Simulation summary

Calculations on YPt₂Cu (No. 139) with r2SCAN+SOC yield an atomic volume of 16.9 Å³ per atom.
Calculations on tin dibromide (SnBr₂) (No. 12) (+1.5% uniaxial strain parallel to [100]) with r2SCAN+rVV10 yield an atomic volume of 31.3 Å³ per atom.
With r²SCAN, we obtain for ordered Mg₀.₅Cd₀.₂₅Zn₀.₂₅Se₀.₅S₀.₅ (No. 5) an atomic volume of 24.1 Å³ per atom.
With PET-OMat-S (machine-learned potential), we obtain for TiTa₃Si₂ (No. 42) (biaxial ε∥ = +1%, (001) plane) an atomic volume of 16.2 Å³ per atom.
Calculations on InAl5As3Bi3 (P3m1) with vdW-DF-cx yield an atomic volume of 28.3 Å³ per atom.
With HSE12s, we obtain for TiNb₂Ni₂Ru (No. 139) an atomic volume of 14.1 Å³ per atom.
With HSE, we obtain for Ruddlesden-Popper dibarium stannate (No. 139) (-0.5% uniaxial strain parallel to [001]) an atomic volume of 16.3 Å³ per atom. In experiments on unstrained Ba2SnO4 (I4/mmm), the volume is 16.17 Å³/atom (diffraction).
With PET-MAD-S 1.6 (machine-learned potential), we obtain for Al2SnSe (I-42d) an atomic volume of 26.7 Å³ per atom.
With r²SCAN, we obtain for Sc₃Se₂SF₃ (No. 155) an atomic volume of 15.3 Å³ per atom.
Calculations on LaYV₂O₈ (No. 119) with SevenNet-0+D3(BJ) (machine-learned potential) yield an atomic volume of 14.5 Å³ per atom.
Calculations on ordered Al₀.₅In₀.₅GaS₂Se (No. 1) (+1.6% uniaxial strain parallel to [010]) with GGA-PBEsol yield an atomic volume of 23.5 Å³ per atom.
With r²SCAN, we obtain for Cu₂GaBTe₄ (No. 82) (-0.5% uniaxial strain parallel to [100]) an atomic volume of 24.4 Å³ per atom.
With r2SCAN+D3(BJ)-ATM, we obtain for Au₄GeBi₂S (No. 139) an atomic volume of 21.3 Å³ per atom.
With MACE-MPA-0 (machine-learned potential), we obtain for Nb4Li3 (P6/mmm) an atomic volume of 16.1 Å³ per atom.
Calculations on Ta3Ti3N4 (P4mm) with r2SCAN+SOC yield an atomic volume of 11.8 Å³ per atom.
Calculations on In₄SnSb (No. 123) with r²SCAN yield an atomic volume of 27.0 Å³ per atom.
With r2SCAN+SOC, we obtain for TiPd3 (I4/mmm) an atomic volume of 14.8 Å³ per atom. Experimentally, TiPd3 (Pm-3m) has a volume of 13.94 Å³/atom (diffraction).
With MACE-MPA-0+D3(BJ) (machine-learned potential), we obtain for MgZnPt2O6 (R3) an atomic volume of 10.7 Å³ per atom.
With r2SCAN-L, we obtain for L12 NbRh₃ (biaxial ε∥ = +3%, (110) plane) an atomic volume of 15.4 Å³ per atom. Experimentally, unstrained NbRh3 (Pm-3m) has a volume of 14.43 Å³/atom (diffraction).
Calculations on ordered Cd₀.₆Zn₀.₄Se₀.₈Te₀.₂ (No. 8) (under an applied pressure of 4 GPa) with GGA-PBEsol yield an atomic volume of 25.1 Å³ per atom.
With GFN1-xTB (tight binding), we obtain for 1T-platinum disulphide (biaxial ε∥ = +3%, (101̄0) plane) an atomic volume of 16.5 Å³ per atom. In experiments on unstrained PtS2 (P-3m1), the volume is 18.26 Å³/atom (diffraction).
Calculations on auric bromide (AuBr₃) (No. 2) (under an applied pressure of 3 GPa) with vdW-DF3-opt1 yield an atomic volume of 25.8 Å³ per atom. Measurements on AuBr3 (P21/c) at ambient pressure find a volume of 30.66 Å³/atom (diffraction).
Calculations on MgAg2Cu (I4/mmm) (+2.4% biaxial strain in the (110) plane) with GGA-PBEsol yield an atomic volume of 16.1 Å³ per atom.
With r²SCAN, we obtain for BaZnGa (No. 44) an atomic volume of 26.3 Å³ per atom.